Calculated properties

Compound  Space group  Case  Functional  Calculated widest gap near the Fermi level [eV]  Calculated gap between filled and empty levels [eV]  lab value
Al$_2$Ga$_5$As$_7$  No. 44  As$_{Ga}^{0}$ center (site 3 of 3), 28-atom host supercell  HSE06 hybrid DFT  0.746  0.746  -
MoMg$_3$O$_6$  No. 148  -  HSE06 hybrid DFT  3.823  3.823  -
Cd$_6$STe$_5$  No. 156  v$_{Cd}^{0}$ center (site 4 of 6), 36-atom host supercell  HISS  1.012  0.000  -
Cd2ZnS2Se  P1  Al substituting for Cd (site 4 of 4), 1 in 8  vdW-DF3-opt1  0.719  0.000  -
Cd4HgZnSe6  P3m1  -  AM05  0.346  0.346  -
AgKF$_4$  No. 140  -  HSE06 hybrid DFT  4.161  3.932  -
cotunnite HfO2  Pnma  Si substituting for Hf, 1 in 16  PBE0  5.808  5.808  undoped HfO2 (phase not stated): band gap 5.8 eV (approximate value)
monoclinic WZnO$_4$  -  Re$_{Zn}$ center, substituted fraction x = 1/4  N12  2.225  0.000  -
ZnBeTe$_2$  No. 31  Sb$_{Te}$ center (next to 3 Be and 1 Zn), substituted fraction x = 1/16  TASK  2.856  0.000  -
InAlP2  Aem2  Sn substituting for In (site 1 of 2), 1 in 8  optB88-vdW  1.087  0.000  In0.5Al0.5P (zincblende random alloy, F-43m): smallest direct gap 2.6 eV (film, low-temperature optical absorption)
rhombohedral SnCdO$_3$  -  -  MGGAC  2.179  2.179  band gap 3.07 eV (ilmenite)
TiAl$_4$GeO$_{10}$  No. 38  F$_{O}$ center (next to 2 Al and 1 Ti), substituted fraction x = 1/30  r2SCAN meta-GGA  3.457  0.407  -